First-principles data

## orthorhombic OPbZr₃ (space group Cmcm)
OFR2 results
volume: 18 Å³ per atom

## hexagonal CuMgSb (space group P6₃/mmc)
PET-MAD-S 1.6 (machine-learned potential) results
volume: 21 Å³ per atom
lab value: CuMgSb (F-43m): volume 19.55 Å³/atom (diffraction)

## trigonal GeSiTa (space group P3₁12), -0.8% strain applied along the [0001] axis
PET-OMAD-S (machine-learned potential) results
volume: 15 Å³ per atom

## 15R-SZn, +3% equibiaxial strain in (0001)
PBEsol results
volume: 20 Å³ per atom
lab value: unstrained SZn (15-layer polytype, R3m): volume 19.85 Å³/atom (diffraction)

## monoclinic GeS₄Sr₂ (space group P2₁/m)
HSE06 results
volume: 25 Å³ per atom

## PS2 (space group C2)
HSE06+D3 results
volume: 24 Å³ per atom

## tetragonal Mo₃Ta₅ (space group P4/mmm)
EAM (force field) results
volume: 17 Å³ per atom

## rhombohedral La₂Rh₃Zn (space group R3̄m)
PET-MAD-S 1.6 (machine-learned potential) results
volume: 19 Å³ per atom

## monoclinic Cd₅HgS₃Se₂Te (space group Cm), -2.4% equibiaxial strain in (001)
Stillinger-Weber (force field) results
volume: 26 Å³ per atom

## monoclinic Ge₅Sn (space group P2₁/m), +1.5% equibiaxial strain in (001)
GFN1-xTB (tight binding) results
volume: 26 Å³ per atom

## rhombohedral B₂O₆PtSr (space group R3̄), -2.4% equibiaxial strain in (0001)
SevenNet-0 (machine-learned potential) results
volume: 12 Å³ per atom

## Cd8SeS3Te4 (space group Pm)
Stillinger-Weber (force field) results
volume: 30 Å³ per atom

## tetragonal InMnTi₂ (space group P4/mmm), pressure: 8 GPa
MACE-MPA-0 (machine-learned potential) results
volume: 15 Å³ per atom

## trigonal S₃SeSn₂ (space group P3m1), +1% equibiaxial strain in (0001)
r2SCAN+D3(BJ) results
volume: 24 Å³ per atom

## cubic Au₂In₃Zn (space group Pn3̄m)
r2SCAN results
volume: 22 Å³ per atom

## monoclinic Mg₂N₄SiTi (space group Pm)
HSE06 results
volume: 11 Å³ per atom

## trigonal Al₃PtTaTi (space group P3̄m1), P3̄m1 chemical order, 62% hetero-pairs
PET-MAD-S 1.6 (machine-learned potential) results
volume: 15 Å³ per atom

## trigonal Ga₂In₄SSe₅ (space group P3m1)
r2SCAN+D3(BJ) results
volume: 27 Å³ per atom

## orthorhombic AuCu₅ (space group Pmmn), -0.75% strain applied along the [001] axis
EAM (force field) results
volume: 13 Å³ per atom

## CoCuAl (space group I4mm), at 8 GPa
PBEsol results
volume: 11 Å³ per atom

## orthorhombic AlNi₆Ti (space group Pmm2)
PBEsol results
volume: 11 Å³ per atom

## orthorhombic N₂Sc₄Te₃ (space group Pnma), +3% strain applied along the [100] axis
r2SCAN+rVV10 results
volume: 23 Å³ per atom

## tetragonal CaO₆SrTi₂ (space group I4̄2m), pressure: 4 GPa
BEEF-vdW results
volume: 12 Å³ per atom

## HfPb (space group Cmcm)
MS-PBEl results
volume: 23 Å³ per atom